1. Cs2Na2ZrS3Se [P1]: DFT-PBEsol (remark: without LO-TO splitting) highest optical phonon frequency at Γ 383 1/cm
2. yttrium nitride (YN) [P63/mmc], [1-100]–[11-20] shear strain: +4.5%: DFT-PBEsol (remark: without LO-TO splitting) highest optical phonon frequency at Γ 438 1/cm
3. intermetallic WCu2 [I4/mmm]: BEEF-vdW (remark: without LO-TO splitting) highest optical phonon frequency at Γ 224 1/cm
4. zinc-blende InSb, uniaxial strain ∥ [110]: +2%, transverse dimensions constant: PET-OMAD-S+D3(BJ) (machine-learned potential) (remark: without LO-TO splitting) highest optical phonon frequency at Γ 180 1/cm; vs measured: unstrained InSb (F-43m): highest zone-centre phonon 184.8 cm⁻¹
5. K2VMnF6 [Fm-3m]: SevenNet-0 (machine-learned potential) (remark: without LO-TO splitting) highest optical phonon frequency at Γ 435 1/cm
6. barium platinum phosphide (Ba4PtP) [P2/m], +1% biaxial strain in (010), no Poisson relaxation: MACE-MPA-0 (machine-learned potential) (remark: without LO-TO splitting) highest optical phonon frequency at Γ 185 1/cm
7. intermetallic TiIn3 [I4/mmm]: WC (remark: without LO-TO splitting) highest optical phonon frequency at Γ 197 1/cm
8. InGaB2As4 [Amm2]: DFT-r2SCAN (remark: without LO-TO splitting) highest optical phonon frequency at Γ 602 1/cm
9. WSe3 [Pm-3m], +2.4% biaxial strain in the (001) plane, other dimensions held: SOGGA11 (remark: without LO-TO splitting) highest optical phonon frequency at Γ 207 1/cm
10. Zn3Cu [I4/mmm], on the lattice of Au3Cu: DFT-HSE06 (remark: without LO-TO splitting) highest optical phonon frequency at Γ 127 1/cm
11. cadmium hafnium oxide (CdHfO3) [Cmcm]: DFT-PBEsol (remark: without LO-TO splitting) highest optical phonon frequency at Γ 678 1/cm
12. intermetallic Sc2TiGa [P4/mmm]: DFT-PBEsol (remark: without LO-TO splitting) highest optical phonon frequency at Γ 228 1/cm
13. CsHO [Cmc21]: DFT-r2SCAN (remark: without LO-TO splitting) highest optical phonon frequency at Γ 3626 1/cm
14. magnesium cadmium zinc telluride (MgCdZn2Te4) [I-42m]: DFT-r2SCAN (remark: without LO-TO splitting) highest optical phonon frequency at Γ 267 1/cm
15. GaGeP [P3m1], [0001]–[11-20] shear strain: +3%: PET-OMat-S (machine-learned potential) (remark: without LO-TO splitting) highest optical phonon frequency at Γ 353 1/cm
16. zirconium sulfide (ZrS2) [R-3m], at a pressure of 2 GPa: PET-OMAD-S+D3(BJ) (machine-learned potential) (remark: without LO-TO splitting) highest optical phonon frequency at Γ 343 1/cm; vs measured: ZrS2 (P-3m1) at ambient pressure: highest zone-centre phonon 335 cm⁻¹ (Raman at room temperature)
17. yttrium nickel telluride (Y2Ni2Te) [P-6m2], (0001) biaxial strain, ε = +2%: DFT-HSE06 (remark: without LO-TO splitting) highest optical phonon frequency at Γ 205 1/cm
18. 2H-WTe2 [P63/mmc], +2.4% biaxial strain in (0001), no Poisson relaxation: r2SCAN+rVV10 (remark: without LO-TO splitting) highest optical phonon frequency at Γ 242 1/cm
19. intermetallic Ti3ReCo2 [P4/mmm]: DFT-PBEsol (remark: without LO-TO splitting) highest optical phonon frequency at Γ 332 1/cm
20. barium manganese hydride (Ba2MnH7) [Cm]: DFT-PBEsol (remark: without LO-TO splitting) highest optical phonon frequency at Γ 1934 1/cm
21. SrCa2Bi2 [P-3m1]: PET-OMat-S+D3(BJ) (machine-learned potential) (remark: without LO-TO splitting) highest optical phonon frequency at Γ 177 1/cm
22. Mg2GeSiAs4 [I-4]: SevenNet-l3i5 (machine-learned potential) (remark: without LO-TO splitting) highest optical phonon frequency at Γ 349 1/cm
23. molybdenum boride (MoB3) [R-3m]: DFT-PBEsol (remark: without LO-TO splitting) highest optical phonon frequency at Γ 970 1/cm
24. magnesium tantalum niobium nitride (Mg4TaNbN6) [C2]: DFT-r2SCAN (remark: without LO-TO splitting) highest optical phonon frequency at Γ 807 1/cm
25. PtNiGeSi [Pmm2], at a pressure of 5 GPa: DFT-r2SCAN (remark: without LO-TO splitting) highest optical phonon frequency at Γ 410 1/cm
26. H [I4/mmm], at a pressure of 2 GPa: rVV10 (remark: without LO-TO splitting) highest optical phonon frequency at Γ 4395 1/cm; vs measured: H2 (P63/mmc) at ambient pressure: highest zone-centre phonon 4150 cm⁻¹ (coherent Raman spectroscopy of the Q1(0) vibron)
27. Hg3Zn5S5Se3 [P3m1]: DFT-PBEsol (remark: without LO-TO splitting) highest optical phonon frequency at Γ 323 1/cm
28. intermetallic LaMg [Cmcm], cell parameters taken from LaIn: DFT-PBEsol (remark: without LO-TO splitting) highest optical phonon frequency at Γ 276 1/cm
29. H3SBr [R3m]: BEEF-vdW (remark: doubtful: it relaxed to a cell whose proportions differ from the given one's by over 8%; without LO-TO splitting) highest optical phonon frequency at Γ 2187 1/cm
30. intermetallic ZrTiNi [P4/nmm]: DFT-HSE06 (remark: without LO-TO splitting) highest optical phonon frequency at Γ 312 1/cm
31. B2NP [R3m], +0.75% biaxial strain in the (0001) plane: SevenNet-l3i5 (machine-learned potential) (remark: without LO-TO splitting) highest optical phonon frequency at Γ 1052 1/cm
32. barium copper gold oxide (Ba2CuAuO4) [P4/mmm], (100) biaxial strain, ε = -1%: DFT-r2SCAN (remark: without LO-TO splitting) highest optical phonon frequency at Γ 588 1/cm